| crystal | symmetry | system | method | remark | result | expt. |
|---|---|---|---|---|---|---|
| MoRu2Ni | P-6m2 | at 3 GPa | DFT-PBEsol | - | intrinsic resistivity at 300 K 23 μΩ cm | - |
| Li2TlI3 | P-4m2, tetragonal | - | DFT-PBEsol | without LO-TO splitting | maximum zone-center phonon frequency (no LO-TO splitting) 361 1/cm | - |
| NbVFe | Imma | on the lattice of NbMnFe | DFT-HSE06 | - | theoretical energy gap 0.0 eV | - |
| Ta3PtN | Pm-3m, cubic | - | revTPSS | - | V/N 15 Å^3/atom | - |
| InAl3Sb2As2 | Cm, monoclinic | -1.6% biaxial strain in the (010) plane | DFT-r2SCAN | - | maximum distance from Sb to its first-shell neighbors 2.726 Å; out-of-plane strain ε_⊥ for the (010) orientation 1.062 % | - |
| SiC | Cmmm | at 9 GPa | PBEsol+D3(BJ) | - | V/N 13 Å^3/atom | SiC (R3m) at ambient pressure: volume = 10.33 Å³/atom (diffraction) |
| BiGaO3 | R-3 | - | rVV10 | doubtful: it relaxed to a cell whose proportions differ from the given one's by over 8% | c13 43.65 GPa; c33 35.18 GPa; c44 37.74 GPa; polycrystalline Poisson's ratio ν (Hill average) 0.258; speed of sound (longitudinal, polycrystalline) 3.717 km s⁻¹; aggregate shear-wave velocity V_S 2.122 km s⁻¹ | - |
| BaSr3Ni4Si4 | I4mm, tetragonal | +1.5% biaxial strain in the (100) plane | DFT-r2SCAN | - | V/N 25 Å^3/atom | - |
| orthorhombic GeSe | - | -0.5% biaxial strain in the (001) plane | DD-r2SCANH | - | theoretical smallest direct gap 1.416 eV | unstrained GeSe (orthorhombic layered, Pnma): smallest direct gap = 1.21 eV (300 K, photoreflectance) |
| Ba6ZrSe5S3 | Fmm2, orthorhombic | - | r2SCAN+D3(BJ)-ATM | - | ε_∞ (isotropic average) 4.666; mean long-wavelength refractive index 2.160 | - |
| Sc2Mn2RuSn | C2/m, monoclinic | - | HISS | - | net magnetic moment μ 1.3 μ_B/atom | - |
| MoAs2 | C2/m, monoclinic | - | HISS | - | V/N 16 Å^3/atom | MoAs2 (C2): volume = 16.77 Å³/atom (diffraction) |